Computed values

formula & symmetry & case & theory & remark & result & observed \\
\hline
rhombohedral Sb2Te3 & - & lithium substituting for antimony (LiSb), 1/14 substitution & r2SCAN+D3(BJ) & - & substitution energy E_sub -1.04 eV & - \\
monoclinic Pd2Ni intermetallic & C2/m, #12 & (001) surface plane, film 11.6 angstroms in thickness & r2SCAN & - & E_vac − EF 4.73 eV & - \\
monoclinic HfTlS2F & P2_1/m, #11 & (010) surface plane, film 5.5 angstroms in thickness & r2SCAN & - & γ_surf 0.63 J/m^2 & - \\
rhombohedral Sr2RhGa intermetallic & R3m, #160 & lithium substituting for gallium (LiGa), 1/7 substitution & HSE12s & - & electronic density of states near the Fermi level (within about 0.4 eV) 0.595 states/eV per atom & - \\
tetragonal Mg6GaAl intermetallic & P4/mmm, #123 & neutral gallium on the aluminum site (GaAl), calculated in a cell of 64 atoms & r2SCAN & - & average nearest-neighbor outward relaxation at the defect site -0.006 Å; largest displacement of a host atom 0.007 Å & - \\
CsTiSe2 & C2/c & - & LDA & doubtful: it includes the strain energy of another functional's geometry & E_form -1.17 eV/atom & - \\
MoPt2Si3 & Pmc21 & neutral Mo interstitial, 24-atom cell & optB86b-vdW & - & electronic density of states near the Fermi level (within about 0.4 eV) 0.310 states/eV per atom & - \\
monoclinic Ti4VO8 (titanium vanadium oxide) & C2/m, #12 & neutral vacancy on the titanium sublattice (v_{Ti}) (site 1 of 3), calculated in a cell of 26 atoms & r2SCAN & - & average nearest-neighbor outward relaxation at the defect site 0.153 Å; largest displacement of a host atom 0.225 Å & - \\
triclinic Fe9Al8In4 intermetallic & P1, #1 & - & HSE03 & doubtful: it includes the strain energy of another functional's geometry & alloy formation enthalpy from the C2/m parent compounds Fe3Al4 and Fe3In4 43.50 meV/atom & - \\
monoclinic In5AsSb4 & C2/m, #12 & neutral indium on the antimony site (InSb) (site 1 of 2), calculated in a cell of 30 atoms & HSE06 & - & electronic density of states near the Fermi level (within about 0.4 eV) 0.436 states/eV per atom & - \\
orthorhombic Sr3Pd4Sb4 (strontium palladium antimonide) & Immm, #71 & neutral interstitial strontium (Sr_{i}), calculated in a cell of 33 atoms & r2SCAN+SOC & - & electronic density of states near the Fermi level (within about 0.4 eV) 0.416 states/eV per atom & - \\
triclinic InCdLiTeSe2 & P1, #1 & - & HSE06 & - & density ρ 4.921 g/cm^3; mean NN distance 2.607 Å; cell length a 7.533 Å; lattice parameter b 7.535 Å; unit-cell edge length c 7.551 Å; mean Se–neighbor distance (4 nearest neighbors) 2.605 Å & - \\
tetragonal MnFe2Ni3 intermetallic & P4/mmm, #123 & - & PBEsol & - & net magnetization 1.29 Bohr magnetons per atom & - \\
cubic Cs2LuAgCl6 (cesium lutetium silver chloride) & Fm-3m, #225 & neutral vacancy on the lutetium sublattice (VLu), calculated in a cell of 40 atoms & RS-DDH & - & calculated largest Eg near the Fermi energy 4.063 eV; total magnetic moment per cell 3 μB; maximum site-projected spin moment 0.456 μB & - \\
tetragonal VTi3C2N2 & P4/mmm, #123 & tin substituting for vanadium (Sn_{V}), 1/4 substitution & r2SCAN & - & substitution energy E_sub 5.47 eV & - \\
cubic TiNbWAl intermetallic & F-43m, #216 & neutral tungsten on the niobium site (WNb), vs. pure elements, 32 atoms/cell & TPSS & doubtful: it includes the strain energy of another functional's geometry & ΔEf 0.44 eV & - \\
AlGaBi2S4 & C2/m & - & MACE-MPA-0 (machine-learned potential) & - & cell volume per atom 22.8 Å³/atom & - \\
ScInAl & P-6m2 & (11-20) surface, 9.3 Å film & r2SCAN & - & mean NN distance 2.846 Å; slab thickness d between the centres of the outermost atoms 7.519 Å; smallest interatomic separation 2.682 Å & - \\
altaite (PbTe) & - & molybdenum substituting for lead (MoPb), 1/16 substitution & mBJ & - & calculated largest Eg near the Fermi energy 0.450 eV; calculated E_gap (HOMO-LUMO) 0.000 eV & undoped PbTe (Fm-3m): band gap 0.3 eV (approximate) \\
K3MoSe4 & I-43m & - & TM & - & calculated band-gap energy 0.00 eV & - \\
Cu2TeSe3 & Cc & (010) surface, 5.7 Å film & HSE12 & - & calculated direct gap Eg,dir 1.234 eV & - \\
Hf2TiNi4Si4 & Immm & neutral Si vacancy (next to 2 Hf, 6 Ni and 1 Ti), 33-atom cell & HSE12 & - & electronic density of states near the Fermi level (within about 0.4 eV) 0.267 states/eV per atom & - \\
tetragonal YScCu intermetallic & I4mm, #107 & neutral vacancy on the scandium sublattice (VSc), calculated in a cell of 27 atoms & HSE06 & - & electronic density of states near the Fermi level (within about 0.4 eV) 0.710 states/eV per atom & - \\
NiAu2Zn & P4/mmm & neutral Zn vacancy, 32-atom cell & HISS & doubtful & electronic density of states near the Fermi level (within about 0.4 eV) 0.226 states/eV per atom & - \\
delafossite CuLaO2 & - & chromium substituting for copper (CrCu), 1/8 substitution & PBEsol0 & - & calculated largest Eg near the Fermi energy 2.793 eV; calculated E_gap (HOMO-LUMO) 2.793 eV; total magnetic moment per cell 5 μB & - \\
cubic Rb2ReBr6 (rubidium rhenium bromide) & Fm-3m, #225 & neutral interstitial rhenium (Re_{i}), calculated in a cell of 36 atoms & PBE0 & not the ground state & calculated largest Eg near the Fermi energy 1.700 eV; calculated E_gap (HOMO-LUMO) 1.543 eV; total magnetic moment per cell 9 μB; maximum site-projected spin moment 2.255 μB & - \\
hexagonal HfCoSn intermetallic & P-62c, #190 & - & r2SCAN & - & cell length a 7.059 Å; unit-cell edge length c 7.115 Å & a = 7.131, c = 7.054 Å (single crystal, single-crystal X-ray diffraction) \\
hexagonal HfPdSi (hafnium palladium silicide) & P-62m, #189 & (10-10) surface plane, film 7.6 angstroms in thickness & r2SCAN & - & calculated band-gap energy 0.00 eV & - \\
orthorhombic Ti2WMoS8 (titanium tungsten molybdenum sulfide) & Imm2, #44 & neutral vacancy on the sulfur sublattice (VS) (site 1 of 4), calculated in a cell of 24 atoms & r2SCAN+rVV10 & doubtful: the average over energy may be far from the value at the Fermi level itself, and can even change the other way & electronic density of states near the Fermi level (within about 0.4 eV) 0.342 states/eV per atom & - \\
RhSn2 intermetallic & - & (101)-oriented slab, roughly 11 Å in thickness, outermost Sn sites occupied by Ge & HSEsol & - & calculated band-gap energy 0.00 eV & - \\
tetragonal MgInAlTe4 (magnesium indium aluminum telluride) & I-4, #82 & gallium substituting for indium (GaIn), 1/5 substitution & PBEsol & - & substitution energy E_sub 0.02 eV & - \\
trigonal U2PN2 & P-3m1, #164 & (11-20) surface plane, film 5.6 angstroms in thickness & PET-OMat-S (machine-learned potential) & - & γ_surf 1.49 J/m^2 & - \\